{"compound": "InB5As6", "space_group": "Amm2", "system": "at 6 GPa", "method": "RPBE", "DOS within ~0.4 eV of EF [states/eV per atom]": 0.143}
{"compound": "Co4RuSi10", "space_group": "R-3m, No. 166", "system": "+3% axial strain along [0001] at fixed cross-section", "method": "LAK", "DOS within ~0.4 eV of EF [states/eV per atom]": 0.338}
{"compound": "B2 HgMn", "method": "SCAN", "DOS within ~0.4 eV of EF [states/eV per atom]": 0.453, "largest single-site spin moment (m_max) [μ_B]": 4.183, "measured": "ordered moment = 3.9 μB (for Mn, neutron diffraction)"}
{"compound": "vanadyl molybdate (VMoO5)", "space_group": "P4/n, No. 85", "system": "+1.2% shear, axes [001] and [110]", "method": "PBEsol", "remark": "doubtful: the cells may differ in a second way, such as a distortion that only some of them made, so their differences needn't come from the stated change", "DOS within ~0.4 eV of EF [states/eV per atom]": 0.251, "near-EF spin polarization [%]": 22.94, "largest single-site spin moment (m_max) [μ_B]": 0.537, "measured": "unstrained VMoO5 (P4/n): ordered moment = 0.41 μB (for V, 2 K, neutron powder diffraction)"}
{"compound": "rocksalt indium phosphide", "method": "PBE+rVV10L", "DOS within ~0.4 eV of EF [states/eV per atom]": 0.469}
{"compound": "NbSi5C3Ge3", "space_group": "P3m1, No. 156", "method": "PBE", "DOS within ~0.4 eV of EF [states/eV per atom]": 0.302}
{"compound": "EuSr", "space_group": "Cmmm, No. 65", "system": "+3% shear, axes [010] and [001]", "method": "PBE+D3(BJ)+U", "DOS within ~0.4 eV of EF [states/eV per atom]": 1.079, "largest single-site spin moment (m_max) [μ_B]": 6.837}
{"compound": "1:2 ordered perovskite barium cobalt tantalate", "method": "r²SCAN", "DOS within ~0.4 eV of EF [states/eV per atom]": 0.244, "near-EF spin polarization [%]": -100, "largest single-site spin moment (m_max) [μ_B]": 2.688}